Fe₃MnBi₄O₁₂ (#9); DFT-r2SCAN; maximum local magnetic moment: 3.76 Bohr magnetons; J_s: 0.00 T; energetic preference for ferromagnetism over the lowest-lying alternative ordering: -199 meV per magnetic atom
Ba2HfIrO6 (P-3m1); DFT-r2SCAN; ΔH_f: -2.76 eV atom⁻¹
CoSb2-type rhodium diphosphide; r²SCAN+rVV10; D_calc: 6.08 g/cm^3; E_compound − E_competing phases: -46 meV per atom; cohesive energy of the solid: 5.05 eV atom⁻¹ [lab value: density 6.12 g/cm³ (arsenopyrite, 298 K)]
TiNdTe₃ (#62); r²SCAN+rVV10 (remark: 4f moments left out); maximum local magnetic moment: 0.90 Bohr magnetons; J_s: 0.08 T; modulus of the electron spin polarization P(E_F): 100 %; energetic preference for ferromagnetism over the lowest-lying alternative ordering: 8 meV per magnetic atom
PbCuO2 (Imma); DFT-HSE06; average altermagnetic splitting ⟨ΔE⟩ from HSE06: 0.046 eV
VRhS₃ (#14); r²SCAN+rVV10; ΔH_f: -0.90 eV atom⁻¹
Mo₂MgSe₇ (#4); r²SCAN+rVV10; V/N: 23.4 Å³ per atom
Cr2GeO5 (P-1); r²SCAN+U; computed E_g^dir: 2.76 eV
wurtzite indium(III) antimonide; DFT-HSE06; computed E_g^dir: 0.37 eV [lab value: InSb (zincblende, F-43m): band gap 0.17 eV (300 K)]
Sc2SeS2 (C2/m); DFT-HSE06; computed VBM–CBM gap: 1.41 eV
Co₂BiYSe₅ (#5); r²SCAN+rVV10; maximum local magnetic moment: 2.27 Bohr magnetons; J_s: 0.00 T; energetic preference for ferromagnetism over the lowest-lying alternative ordering: -171 meV per magnetic atom
ZrSiSe₄ (#194); r²SCAN+rVV10; ΔH_f: -0.85 eV atom⁻¹
ordered Ba₁.₅Sr₀.₅CuSe₂ (#4); DFT-r2SCAN; ΔH_f: -1.81 eV atom⁻¹
NiCrO3 (R-3), (0001) surface; DFT-r2SCAN; surface energy γ: 1.15 J m-2
H₂Si₂CO₃ (#160); r²SCAN+rVV10; magnetic moment: 0.00 μB per atom
Sc₄MgPbK₆S₁₂ (#10); DFT-HSE06; magnetic moment: 0.00 μB per atom
Ni2Al6O11 (P1); r²SCAN+U; maximum local magnetic moment: 1.68 Bohr magnetons; J_s: 0.00 T; energetic preference for ferromagnetism over the lowest-lying alternative ordering: -3 meV per magnetic atom
Al2Ge3N4 (P21/m); DFT-r2SCAN; D_calc: 4.60 g/cm^3; E_compound − E_competing phases: 131 meV per atom; cohesive energy of the solid: 4.88 eV atom⁻¹
TiGa₂BaO₆ (#146); DFT-r2SCAN; D_calc: 5.05 g/cm^3; E_compound − E_competing phases: 66 meV per atom; cohesive energy of the solid: 5.63 eV atom⁻¹
lithium nitridoferrate(III) (#206); DFT-r2SCAN; D_calc: 3.23 g/cm^3; E_compound − E_competing phases: -82 meV per atom; cohesive energy of the solid: 3.73 eV atom⁻¹
BiNbO4 (Imm2); DFT-r2SCAN; D_calc: 6.19 g/cm^3; E_compound − E_competing phases: 114 meV per atom; cohesive energy of the solid: 5.54 eV atom⁻¹ [lab value: BiNbO4 (phase not stated): density 7.297 g/cm³ (from XRD lattice parameters)]
SnSr₃OS₄ (#62); DFT-r2SCAN; ΔH_f: -1.91 eV atom⁻¹
NbHf₄C₅ (#166); DFT-r2SCAN; magnetic moment: 0.00 μB per atom
Fe₄AgF₁₄ (#58); r²SCAN+U; ΔH_f: -2.38 eV atom⁻¹
titania (#137); DFT-r2SCAN; V/N: 15.2 Å³ per atom [lab value: TiO2 (P42/mnm): volume 10.38 Å³/atom (diffraction)]
MnHf (#12); DFT-r2SCAN; V/N: 17.5 Å³ per atom
V3Ni (Pm-3n); DFT-r2SCAN; V/N: 12.5 Å³ per atom
Al₅Fe₂Ge₃ (#36); DFT-r2SCAN; V/N: 15.1 Å³ per atom
Zn₂MnHf (#194); DFT-r2SCAN; D_calc: 9.54 g/cm^3; E_compound − E_competing phases: -3 meV per atom; cohesive energy of the solid: 3.36 eV atom⁻¹; DOS at E_F: 0.48 per eV per atom
V₂Ca₃O₇ (#36); r²SCAN+U; D_calc: 4.00 g/cm^3
NbRuIn2Sn3 (P-421m); DFT-r2SCAN; magnetic moment: 0.00 μB per atom
Ti5As2 (P21/m); r²SCAN+rVV10; D_calc: 5.75 g/cm^3; E_compound − E_competing phases: 1 meV per atom; cohesive energy of the solid: 5.23 eV atom⁻¹; DOS at E_F: 0.74 per eV per atom